Computed values

| crystal | symmetry | case | experimental value | functional | remark | result |
|---|---|---|---|---|---|---|
| Al1 N2 Sc1 | P4/mmm | - | - | DFT-PBE | without LO-TO splitting | maximum zone-center phonon frequency (no LO-TO splitting) 616 cm⁻¹ |
| Mg1 O4 Zn3 | Pm | - | - | DFT-PBE | - | formation energy from the elements -1.7 eV/atom |
| Cd2Ti2P3Cl3 | C2/m | at 6 GPa | - | PBE+D3(BJ) | - | distance from P to its farthest first-shell neighbor 2.622 Å; relative volume change -10.99 % |
| Al2NP | P3m1 | - | - | DFT-PBEsol | - | formation energy from the elements -0.7 eV/atom |
| Mg3 O4 Zn1 | C2/m | - | - | DFT-HSE06 | - | calculated energy band gap 5.1 eV |
| indium tantalate | Cmmm | at the lattice parameters of InVO4 | - | DFT-PBEsol | - | mh* (harmonic average over directions) 1.704 m_0 |
| forsterite (Mg2SiO4) | Pnma | - | volume 10.37 Å³/atom (295 K, diffraction) | DFT-PBE | - | cell volume per atom 11 Å3/atom |
| In1 N1 Sb1 Tl1 | P3m1 | - | - | PET-OMat-S (machine-learned potential) | - | Hill shear modulus 5.65 GPa; Hill-averaged Young's modulus 16.20 GPa; C11 77.70 GPa; C12 50.26 GPa; C13 21.24 GPa; C33 47.02 GPa |
| Ga3 In1 Se3 Te1 | P3m1 | under 6 GPa | - | PBE+D3(BJ) | - | lattice parameter a 3.744 Å; unit-cell parameter c 15.50 Å; crystal density 6.078 g cm⁻³; mean nearest-neighbor separation 2.482 Å; minimum first-shell distance around Te 2.744 Å; distance from Te to its farthest first-shell neighbor 2.744 Å |
| Cd3MgSe3Te | P3m1 | - | - | DFT-HSE06 | - | calculated lowest direct band-gap energy E_dir 1.640 eV |
| Cl6 Cs2 Pb1 Sn1 | P4/mmm | +2% (001) biaxial strain | - | DFT-PBEsol | - | cell volume per atom 36 Å3/atom |
| Al1 Ga1 N2 | P3m1 | - | - | GW (G0W0 from PBE) | - | calculated lowest direct band-gap energy E_dir 4.103 eV |
| Zn2SeTe | P-4m2 | - | ZnSe0.5Te0.5 (alloy, F-43m): band gap 2.12 eV | DFT-HSE06 | - | calculated energy band gap 1.8 eV |
| C4 Hf5 N1 | R-3m | +1.2% (0001) biaxial strain | - | MACE-MPA-0 (machine-learned potential) | - | E_strain 6.744 meV atom⁻¹; mean in-plane stress (negative in compression) 7.098 GPa |
| Bi1 Fe1 O6 Pb1 Sr1 | F-43m | under 4 GPa | - | DFT-HSE06 | - | net magnetization 0.3 μB per atom |
| ZrNi4Ag | F-43m | on the lattice of ZrNi4Zn | - | DFT-PBEsol | - | mean nearest-neighbor separation 2.493 Å; ⟨d⟩ from the Ag site to its 16 NNs 2.802 Å |